TaW4Ru [P-3m1] | PBEsol (remark: without LO-TO splitting) | highest phonon wavenumber at q = 0 (without LO–TO splitting): 201 cm^-1
LaO2 [C2/m] | optB88-vdW | energy relative to the Immm phase: -85.58 meV atom⁻¹
MgAgZn [P-6m2] | PBEsol | bulk elastic modulus: 75 GPa
MgTiRhGa [F-43m] | optB88-vdW | E_f: -0.50 eV/atom
ordered Ga0.25Al0.75N [C2/m] | r²SCAN | E_f: -1.12 eV/atom
Ba3PtAu2Sb3 [R32], in the Ba3PtAu2As3 lattice | SCAN+rVV10 | density of states N(E) averaged over approximately EF ± 0.2 eV: 0.177 states/eV per atom
ZnIn2Se4 [P-42m], ε_biax = +2% in the (001) plane | HISS | calculated energy band gap: 2.17 eV [expt.: unstrained ZnIn2Se4 (defect chalcopyrite, I-4): band gap = 1.82 eV (298 K)]
MnPtO4 [I41md] | r²SCAN (remark: not the ground state; without LO-TO splitting) | highest phonon wavenumber at q = 0 (without LO–TO splitting): 803 cm^-1
BeHgMg2Se4 [R3m] | r²SCAN | frequency of the lowest Γ-point optical mode (negative values denote imaginary frequencies): 22.84 cm^-1
TaPd5 [Cmmm], ε_biax = +2.4% in the (010) plane | MACE-MPA-0 (machine-learned potential) | frequency of the lowest Γ-point optical mode (negative values denote imaginary frequencies): 73.32 cm^-1
RuAl2 [I4/mmm], +0.75% uniaxial strain along [001] | PBEsol+DMFT | long-time d-shell moment in the paramagnet (maximum over sites): 0.000 μ_B | maximum instantaneous local moment of a d shell: 1.383 μ_B | quasi-particle mass in units of the bare band mass: 1.089
N [C2/c], pressurized to 4 GPa | HISS | calculated minimum direct band gap: 10.24 eV [expt.: N2 (Pa-3): optical gap = 8.5 eV (film, 6 K, VUV absorption)]